[r2SCAN+rVV10] ordered Mg0.5Hg0.25Cd0.25Te (space group I-42m, tetragonal): calculated direct band gap = 1.45 eV
[DFT-HSE06] Y3GaO6 (space group Cmc2_1, orthorhombic): calculated direct band gap = 5.60 eV [experiment: band gap = 5.49 eV (powder, UV-visible absorption)]